| formula | symmetry | system | functional | result | lab value |
|---|---|---|---|---|---|
| hexagonal AlB5N6 | #189 | uniaxially strained by -3% along [1-100] | PET-OMat-S+D3(BJ) (machine-learned potential) | atomic volume 9.2 Å3/atom | - |
| Al5As2Sb3 | I-4m2 | +1% biaxial strain in the (001) plane | SevenNet-l3i5 (machine-learned potential) | strain energy 1.141 meV/atom; avg. in-plane stress (+ = tension) 0.648 GPa | - |
| cubic LaB6 | #221 | - | r²SCAN+rVV10 | atomic volume 10.2 Å3/atom | volume = 10.26 Å³/atom (diffraction) |
| monoclinic PtNi7 | #12 | - | PBEsol | formation energy per atom -0.02 eV atom⁻¹ | - |